Computed values

[PET-MAD-S 1.6+D3(BJ) (machine-learned potential)] antifluorite magnesium silicide: V/N = 20.8 A^3/atom [expt.: volume = 21.22 Å³/atom (diffraction)]
[MACE-MPA-0 (machine-learned potential)] In2Ga2SeTe3 (space group No. 42), at a pressure of 1.5 GPa: V/N = 28.9 A^3/atom